DFT results

HSE06 run on Hf5IrGa2 [I4/mmm] finished: cell volume per atom = 18.8 Å³ per atom
MACE-MPA-0 (machine-learned potential) run on Ti3Co13 [P-6m2] finished: bulk modulus K = 174 GPa
PET-OMat-S (machine-learned potential) run on ordered Hg0.2Zn0.8S0.6Se0.4 [Imm2] finished: lowest q = 0 optical phonon frequency ν_opt (minus sign if imaginary) = 32.57 1/cm
HSE06 run on CsCaBiBr6 [P-31c] finished: calculated bandgap energy = 4.62 eV
rMS-RPBEl run on ZrS3 [Cmcm], at 1.5 GPa finished: hole conductivity effective mass (directional harmonic mean) = 1.089 mₑ; vs expt.: ZrS3 (P21/m) at ambient pressure: hole mass = 0.87 m_e (along b, nano-ARPES)
PET-OMat-S (machine-learned potential) run on BaPd2S4 [P21/m], +1.6% biaxial strain in (001), no Poisson relaxation finished: E_strain = 4.205 meV/atom, mean biaxial stress (tension positive) = 1.744 GPa
r2SCAN+D3(BJ) run on Se [Cmcm] finished: calculated bandgap energy = 0.94 eV; vs expt.: Se (hexagonal, P3121): band gap = 1.77 eV
mTASK run on ordered RbSbTe0.5Se1.5 [P1] finished: electron band mass = 0.55 mₑ
HSE06 run on scheelite LuNbO4 [I41/a] finished: calculated bandgap energy = 5.50 eV
HSE06+D3(BJ) run on C6H2B2Cl2Se4 [P-1], (001)-plane biaxial strain: -2% finished: calculated Eg^dir = 3.860 eV
MN12-SX run on K2MgCl2I2 [I4/mmm], at 0.5 GPa finished: onset of the high-absorption region (α ≥ 10/μm) = 6.125 eV, reflectance R at λ = 589 nm = 8.164 %, refractive index at 589 nm = 1.800, k at 589 nm = 0.000, refractive index at 193 nm = 2.433, k at 193 nm = 0.207
HSE06 run on FePd2Rh [I-4m2] (remark: doubtful: it includes the strain energy of another functional's geometry) finished: enthalpy of formation = -0.22 eV atom⁻¹
TM run on In2B2Al3Sb7 [R3m] finished: cell volume per atom = 27.2 Å³ per atom
HSE12s run on TiIr2Ga [I4/mmm], under uniaxial strain of -2% in the [001] direction finished: calculated bandgap energy = 0.00 eV
HSE06 run on TaCo [Pmma] finished: N(E) within ~0.4 eV of EF = 0.660 states/eV per atom
PBEsol+DMFT run on MnNiSi [P63/mmc] finished: max. long-lived d moment (PM state) = 2.266 Bohr magnetons, maximum equal-time d-shell moment = 2.794 Bohr magnetons
SevenNet-l3i5 (machine-learned potential) run on ordered HgSnAs0.5Sb1.5 [Fmm2] finished: cell volume per atom = 34.5 Å³ per atom
PBEsol run on Ti2Rh2Co2ZnAl [Fmm2] finished: N(E) within ~0.4 eV of EF = 0.616 states/eV per atom, configurational energy relative to the ordered P-4m2 structure containing 100% unlike pairs = 51.43 meV/atom
PBEsol run on Li5HF4 [R-3m], (0001)-plane biaxial strain: +1.5% finished: electron band mass = 0.74 mₑ
r2SCAN run on PdNb2S6 [C2/m], +1.2% biaxial strain in the (010) plane finished: calculated bandgap energy = 0.00 eV
r2SCAN+SOC run on SrAg2Se2 [C2/c] (remark: doubtful: it includes the strain energy of another functional's geometry) finished: enthalpy of formation = -0.98 eV atom⁻¹
SevenNet-l3i5 (machine-learned potential) run on UCuGa [P-62m] (remark: doubtful: it relaxed to a cell whose proportions differ from the given one's by over 8%) finished: cell volume per atom = 17.3 Å³ per atom
PET-OMAD-S (machine-learned potential) run on Ag3PS4 [Pmn21] finished: cell volume per atom = 20.5 Å³ per atom; vs expt.: volume = 21.32 Å³/atom (diffraction)
r2SCAN run on Mg3CdTi4N8 [P1] finished: calculated Eg^dir = 2.870 eV
MACE-MPA-0 (machine-learned potential) run on Mg3Pd3P4 [P-43m] finished: cell volume per atom = 19.4 Å³ per atom
PBEsol run on Ca2IrZnC [P4/mmm] finished: enthalpy of formation = -0.24 eV atom⁻¹
PBEsol run on WAlO4 [C2/m] (remark: doubtful: two programs disagree under PBEsol) finished: reflectance R at λ = 589 nm = 22.80 %, k at 193 nm = 0.655
EAM (force field) run on Mo15Co [Pm-3m], +1.5% uniaxial strain along [111], other dimensions held finished: E_strain = 4.070 meV/atom, stress along the uniaxial loading direction (positive for tension) = 5.512 GPa
PBEsol run on Y3Zn2Ga [P-3m1], +2.4% biaxial strain in (0001), no Poisson relaxation finished: N(E) within ~0.2 eV of EF = 0.916 states/eV per atom, E_strain = 13.10 meV/atom, mean biaxial stress (tension positive) = 3.756 GPa
HSE06+D3(BJ) run on TlGaSeTe [R3m] finished: calculated Eg^dir = 0.162 eV
HISS run on CoAu4Cu3 [Pmmm] (remark: doubtful: it relaxed to a cell whose proportions differ from the given one's by over 8%) finished: calculated bandgap energy = 0.00 eV
WC run on CuGaCl4 [I-4] finished: cell volume per atom = 24.3 Å³ per atom; vs expt.: CuGaCl4 (P-42c): volume = 24.90 Å³/atom (288 K, diffraction)